Calculated properties

Q: What does DFT-r2SCAN give for ZnSe in R3m (-1% biaxial strain in the (0001) plane) (remark: without LO-TO splitting)?
A: The highest zone-center phonon is 240 cm-1.
Measurements on unstrained ZnSe (zincblende, F-43m) find a highest zone-centre phonon of 207 cm⁻¹ (Raman scattering).

Q: What does DFT-PBEsol give for Rb3LaF6 (rubidium lanthanum fluoride) in C2/m, no. 12?
A: The shear modulus (Hill average) is 9.63 GPa, the Young's modulus (Hill average) is 25.78 GPa, the Poisson's ratio (Hill average) is 0.338, the longitudinal speed of sound in a polycrystal is 3.234 km/s and the transverse speed of sound in a polycrystal is 1.599 km/s.